orthorhombic Sc₂ZrTe₄ in Cmmm, No. 65 by r2SCAN → lowest zone-center optical phonon frequency (negative if imaginary) 47.87 1/cm
rutile SnO2 in P42/mnm, -3% uniaxial strain along [001] by rigid-ion Morse (force field) (remark: without LO-TO splitting) → highest optical phonon frequency at Γ 865 1/cm [measured: unstrained SnO2 (P42/mnm): highest zone-centre phonon 781 cm⁻¹ (Raman)]
TiPdCuAu in I-4m2 by PBEsol → magnetization M 0.11 Bohr magnetons per atom
monoclinic Sn₂In₂Te₅ in Cm, No. 8 by HSE06 → near-Fermi-level density of states (DOS, window half-width ≈ 0.2 eV) 0.124 states/eV per atom
rhombohedral Fr₂BaPbF₆ in R3, No. 146 by rev-vdW-DF2 (remark: doubtful: it includes the strain energy of another functional's geometry) → ΔE_mix vs. R3c FrPbF₃ and R3c FrBaF₃ -0.165 meV per atom
orthorhombic FeTaO₄ in F222, No. 22 by PBEsol → average volume per atom 12.2 Å³/atom
tetragonal MgCoO₂ in P4/mmm, No. 123 by RPA@r²SCAN (remark: not the ground state; doubtful: the run may have ended in a false, metastable or unconverged electronic or spin state) → ΔH_f -2.00 eV per atom
ferroelectric LiTaO₃ in R3c, No. 161 by r2SCAN → lattice constant a 5.137 Å, c-axis length 13.80 Å, density 7.453 g/cc, average nearest-neighbor distance ⟨d_NN⟩ 1.936 Å, minimum distance from O to its nearest neighbors 1.911 Å, longest O bond length in the first coordination shell 2.276 Å [measured: a = 5.153, c = 13.781 Å (diffraction), density 7.45 g/cm³ (trigonal, single crystal, 298 K)]